Computed values

compound & symmetry & system & functional & result & experiment \\
\hline
AgMgCsS$_{2}$ & Cmme & +3% biaxial strain in the (010) plane & HSE06 hybrid DFT & calculated E$_{g}$^dir 3.386 eV; ΔE vs. the undeformed cell 6.897 meV per atom; mean in-plane normal stress in the tension-positive convention 1.239 GPa & - \\
GeZr$_{2}$O$_{6}$ & Cm & - & CAM-B3LYP & calculated E$_{g}$^dir 7.694 eV & - \\
Al$_{3}$Ga$_{4}$Sb$_{7}$ & R3m & - & TM & calculated E$_{g}$^dir 0.607 eV & - \\
ordered Zn$_{0.25}$Hg$_{0.75}$S & Amm2 & on the lattice of ZnHg3Se4 & HISS & calculated E$_{g}$^dir 1.184 eV & - \\
SbNbO$_{4}$ & Cmc2$_{1}$ & - & HSE06 hybrid DFT & calculated E$_{g}$^dir 3.582 eV & SbNbO4 (Pna21): band gap 3.12 eV (powder) \\
rhombohedral BiAlO3 & R3c & - & rev-vdW-DF2 & calculated E$_{g}$^dir 3.055 eV & - \\
TiSiC2 & Pmn21 & - & HSEsol & calculated E$_{g}$^dir 1.922 eV & - \\
Li$_{2}$CsF$_{3}$ & Immm & on the lattice of RbLi2F3 & AM05 & calculated E$_{g}$^dir 7.647 eV & - \\
Hg$_{2}$Cd$_{2}$SeS$_{2}$Te & Pm & +2% uniaxial strain along [010] & r2SCAN meta-GGA & calculated E$_{g}$^dir 0.186 eV & - \\
Cs2PoBrCl5 & I4mm & +2% biaxial strain in the (100) plane & DD-r²SCANH & calculated E$_{g}$^dir 5.498 eV & - \\
ordered Cs$_{1.5}$Rb$_{0.5}$S & P$\bar{4}$m2 & at 1 GPa & v2-sregTM & calculated E$_{g}$^dir 1.890 eV & - \\
MgHgZn2Te4 & P3m1 & -3% biaxial strain in the (0001) plane, other dimensions held & PBEsol+D3(BJ) & calculated E$_{g}$^dir 0.472 eV & - \\
InTlCl$_{3}$ & R3 & +1.5% biaxial strain in the (0001) plane & DD-r²SCANH & calculated E$_{g}$^dir 4.072 eV & - \\
HfRb$_{2}$Br$_{4}$I$_{2}$ & C2/m & - & HSE06 hybrid DFT & calculated E$_{g}$^dir 3.989 eV & - \\
ZnRbSb & P$\bar{6}$m2 & on the lattice of KZnSb & SCAN0 & calculated E$_{g}$^dir 2.065 eV & - \\
Sb4S3SeTe2 & R3m & - & HSE06+D3(BJ) & calculated E$_{g}$^dir 0.459 eV & - \\
ordered MgS$_{0.2}$Se$_{0.8}$ & I4/mmm & - & r2SCAN meta-GGA & calculated E$_{g}$^dir 2.788 eV & - \\
Lu$_{3}$LaS$_{8}$ & P1 & - & rev-vdW-DF2 & calculated E$_{g}$^dir 1.968 eV & - \\
InLiTe$_{2}$ & P$\bar{3}$m1 & - & HSE06 hybrid DFT & calculated E$_{g}$^dir 1.512 eV & InLiTe2 (chalcopyrite, I-42d): band gap 1.46 eV \\
Ta$_{2}$O$_{5}$ & Cmmm & at 9 GPa & DD-r²SCANH & calculated E$_{g}$^dir 5.104 eV & Ta2O5 (Amm2) at ambient pressure: band gap 4.0 eV (powder, diffuse reflectance) \\
OsThH$_{6}$ & R$\bar{3}$m & - & r2SCAN meta-GGA & calculated E$_{g}$^dir 2.887 eV & - \\
InSiTe$_{3}$ & P$\bar{3}$1m & +2.4% biaxial strain in the (0001) plane, other dimensions held & HSE06+D3 & calculated E$_{g}$^dir 1.319 eV; ΔE vs. the undeformed cell 10.91 meV per atom; mean in-plane normal stress in the tension-positive convention 2.215 GPa & - \\
ZnMgGeS$_{4}$ & I$\bar{4}$ & -2.4% uniaxial strain along [110] & HSE06 hybrid DFT & calculated E$_{g}$^dir 3.471 eV & - \\
Pb2SnBr6 & R-3m & at 1 GPa & HSE06 hybrid DFT & calculated E$_{g}$^dir 2.922 eV & - \\
CdSrAsI & R$\bar{3}$m & +1% biaxial strain in the (0001) plane & TASK & calculated E$_{g}$^dir 1.407 eV & - \\
chalcopyrite SnZnAs$_{2}$ & - & -2.4% uniaxial strain along [001], other dimensions held & evGW0@r²SCAN & calculated E$_{g}$^dir 0.721 eV & unstrained SnZnAs2 (I-42d): band gap 0.7 eV \\
ordered Sc$_{0.5}$In$_{0.5}$N & I4$_{1}$/amd & +1.5% biaxial strain in the (001) plane, other dimensions held & MN15 & calculated E$_{g}$^dir 4.191 eV & - \\
HfSrO$_{3}$ & Cmcm & - & HSE06 hybrid DFT & calculated E$_{g}$^dir 4.836 eV & HfSrO3 (Pnma): band gap 6.1 eV (film, spectroscopic ellipsometry) \\
GaPO$_{4}$ & I$\bar{4}$ & +1.5% uniaxial strain along [110] & HSE06 hybrid DFT & calculated E$_{g}$^dir 7.007 eV; ΔE vs. the undeformed cell 0.156 meV per atom; uniaxial stress (tension positive) 0.556 GPa & unstrained GaPO4 (P3121): band gap 7.1 eV \\
Cd$_{5}$MgS$_{6}$ & Cm & -2.4% biaxial strain in the (010) plane & BEEF-vdW & calculated E$_{g}$^dir 1.407 eV & - \\
InLuSb$_{2}$O$_{8}$ & Cm & - & LC-ωPBE & calculated E$_{g}$^dir 9.327 eV & - \\
SrBa$_{2}$S$_{3}$ & P$\bar{3}$m1 & - & B1WC & calculated E$_{g}$^dir 3.410 eV & - \\